Computed values

SrZnC2O6 [R-3], +1.5% biaxial strain in the (10-10) plane; DD-PBE0; computed smallest direct gap: 8.706 eV
Ba4AsSe2I [P2/m, No. 10]; r²SCAN; lowest optical phonon at the zone centre (negative if imaginary): 48.43 cm⁻¹
cinnabar (HgS) [P3221, No. 154]; revPBE0; computed band gap: 3.02 eV [experiment: band gap = 2.0 eV]
CdPb3STe3 [R3m, No. 160]; PET-OMAD-S (machine-learned potential); volume: 29.7 Å³/atom
GaBa2SbO6 [Fm-3m, No. 225]; PBEsol; electron effective mass: 0.13 m_e
SrMg2As2 [I4/mmm]; PBEsol (remark: doubtful: the gap is so narrow that the bands may be inverted); electron effective mass: 0.24 m_e
Hf2Ta2CN2 [Imm2]; LDA; volume: 12.3 Å³/atom
In3GaN2Sb2 [C2/m]; PBEsol; density of states within about 0.2 eV of the Fermi level: 0.222 states/eV per atom
TiCu2Pt [P4mm]; r²SCAN; resistivity times mean free path, ρλ (in the basal plane): 8.473 10⁻¹⁶ Ω m²; resistivity times mean free path, ρλ (along c): 13.60 10⁻¹⁶ Ω m²
NbFeO4 [Pnc2, No. 30]; r²SCAN (remark: not the ground state); volume: 10.9 Å³/atom [experiment: NbFeO4 (P2/c): volume = 10.82 Å³/atom (diffraction)]
Ga4C2SSe [I-4, No. 82]; HSE06; computed band gap: 2.25 eV
Al2In2SbAs3 [P-4m2, No. 115], uniaxial strain ε = +0.75% along [001]; r²SCAN; computed band gap: 0.73 eV